Task: estimate the r2SCAN shifted to the HSE06 gap result for tetragonal TiPtSr2O6 (I4/m, No. 87).
Answer: zero-frequency electronic refractive index 2.35, ion-clamped dielectric constant 5.53, real part of the complex refractive index at 589 nm 2.47, zero-frequency electronic birefringence Δn(0) 0.011, double refraction for 589 nm light 0.021 and direct optical absorption onset E_onset at 1 μm⁻¹ 2.92 eV

Task: estimate the r2SCAN shifted to the HSE06 gap + spin-orbit coupling result for orthorhombic lead sulphide (Pnma, No. 62).
Answer: zero-frequency electronic refractive index 3.53, ion-clamped dielectric constant 12.5, real part of the complex refractive index at 589 nm 4.42, zero-frequency electronic birefringence Δn(0) 0.383, double refraction for 589 nm light 0.768 and direct optical absorption onset E_onset at 1 μm⁻¹ 1.46 eV
Measurements on PbS (Fm-3m) find an electronic permittivity of 17.2. Measurements on PbS (galena, Fm-3m) find a refractive index of 4.3 (single crystal, absorbing crystal).

Task: estimate the r2SCAN+rVV10 shifted to the HSE06 gap result for SiSeS (C2/m).
Answer: zero-frequency electronic refractive index 2.17, ion-clamped dielectric constant 4.73, real part of the complex refractive index at 589 nm 2.25, zero-frequency electronic birefringence Δn(0) 0.286, double refraction for 589 nm light 0.319 and Abbe value 21

Task: estimate the r2SCAN+rVV10 shifted to the HSE06 gap result for monoclinic C11H13NO (P21, No. 4).
Answer: zero-frequency electronic refractive index 1.78, ion-clamped dielectric constant 3.17, real part of the complex refractive index at 589 nm 1.84, zero-frequency electronic birefringence Δn(0) 0.296, double refraction for 589 nm light 0.353 and Abbe value 18

Q: What does r2SCAN shifted to the HSE06 gap give for Cu5SnO4(BO3)2 (P21/c)?
A: The zero-frequency electronic refractive index is 2.01, the ion-clamped dielectric constant is 4.04, the real part of the complex refractive index at 589 nm is 2.08, the zero-frequency electronic birefringence Δn(0) is 0.193, the double refraction for 589 nm light is 0.227 and the Abbe value is 18.

Q: What does r2SCAN shifted to the HSE06 gap give for Ba2In2O5 (Ima2)?
A: The zero-frequency electronic refractive index is 1.98, the ion-clamped dielectric constant is 3.93, the real part of the complex refractive index at 589 nm is 2.05, the zero-frequency electronic birefringence Δn(0) is 0.080, the double refraction for 589 nm light is 0.095 and the direct optical absorption onset E_onset at 1 μm⁻¹ is 2.99 eV.

Task: estimate the r2SCAN shifted to the HSE06 gap result for monoclinic YLi4SbO6 (C2, No. 5).
Answer: zero-frequency electronic refractive index 1.80, ion-clamped dielectric constant 3.23, real part of the complex refractive index at 589 nm 1.82, zero-frequency electronic birefringence Δn(0) 0.042, double refraction for 589 nm light 0.044 and Abbe value 46

Task: estimate the r2SCAN+rVV10 shifted to the HSE06 gap result for orthorhombic PbKCl3 (Cmcm, No. 63).
Answer: zero-frequency electronic refractive index 1.88, ion-clamped dielectric constant 3.55, real part of the complex refractive index at 589 nm 1.94, zero-frequency electronic birefringence Δn(0) 0.016, double refraction for 589 nm light 0.018 and Abbe value 23

Q: What does r2SCAN+rVV10 shifted to the HSE06 gap give for triclinic C14H16CuF6N8O6S2 (P-1, No. 2)?
A: The zero-frequency electronic refractive index is 1.61, the ion-clamped dielectric constant is 2.59, the real part of the complex refractive index at 589 nm is 1.63, the zero-frequency electronic birefringence Δn(0) is 0.102, the double refraction for 589 nm light is 0.107 and the Abbe value is 49.

Task: estimate the r2SCAN shifted to the HSE06 gap result for orthorhombic Ni3K2S4 (Fmmm, No. 69).
Answer: zero-frequency electronic refractive index 2.43, ion-clamped dielectric constant 5.89, real part of the complex refractive index at 589 nm 2.68, zero-frequency electronic birefringence Δn(0) 0.135, double refraction for 589 nm light 0.094 and direct optical absorption onset E_onset at 1 μm⁻¹ 2.53 eV

Task: estimate the r2SCAN shifted to the HSE06 gap result for monoclinic Bi2Ac5O10Cl (C2/m, No. 12).
Answer: zero-frequency electronic refractive index 2.03, ion-clamped dielectric constant 4.12, real part of the complex refractive index at 589 nm 2.08, zero-frequency electronic birefringence Δn(0) 0.051, double refraction for 589 nm light 0.057 and Abbe value 28

Task: estimate the r2SCAN shifted to the HSE06 gap result for monoclinic AgBS2 (P21, No. 4).
Answer: zero-frequency electronic refractive index 2.43, ion-clamped dielectric constant 5.89, real part of the complex refractive index at 589 nm 2.61, zero-frequency electronic birefringence Δn(0) 0.287, double refraction for 589 nm light 0.369 and direct optical absorption onset E_onset at 1 μm⁻¹ 2.70 eV

Q: What does r2SCAN+rVV10 shifted to the HSE06 gap give for monoclinic C17H10Br2F2N6 (P21/m, No. 11)?
A: The zero-frequency electronic refractive index is 1.84, the ion-clamped dielectric constant is 3.39, the real part of the complex refractive index at 589 nm is 1.91, the zero-frequency electronic birefringence Δn(0) is 0.206, the double refraction for 589 nm light is 0.229 and the Abbe value is 17.

Q: What does r2SCAN shifted to the HSE06 gap give for monoclinic IrNa2H2F8 (C2/m, No. 12)?
A: The zero-frequency electronic refractive index is 1.51, the ion-clamped dielectric constant is 2.29, the real part of the complex refractive index at 589 nm is 1.53, the zero-frequency electronic birefringence Δn(0) is 0.022, the double refraction for 589 nm light is 0.029 and the direct optical absorption onset E_onset at 1 μm⁻¹ is 2.46 eV.

Task: estimate the r2SCAN shifted to the HSE06 gap + spin-orbit coupling result for rhombohedral Li8PoO6 (R-3, No. 148).
Answer: zero-frequency electronic refractive index 1.93, ion-clamped dielectric constant 3.74, real part of the complex refractive index at 589 nm 2.02, zero-frequency electronic birefringence Δn(0) 0.054, double refraction for 589 nm light 0.051 and Abbe value 14

Q: What does r2SCAN+U shifted to the HSE06 gap give for monoclinic IrMnCa2O6 (P21/m, No. 11)?
A: The zero-frequency electronic refractive index is 3.20, the ion-clamped dielectric constant is 10.2, the real part of the complex refractive index at 589 nm is 2.34, the zero-frequency electronic birefringence Δn(0) is 0.920, the double refraction for 589 nm light is 1.467 and the direct optical absorption onset E_onset at 1 μm⁻¹ is 1.25 eV.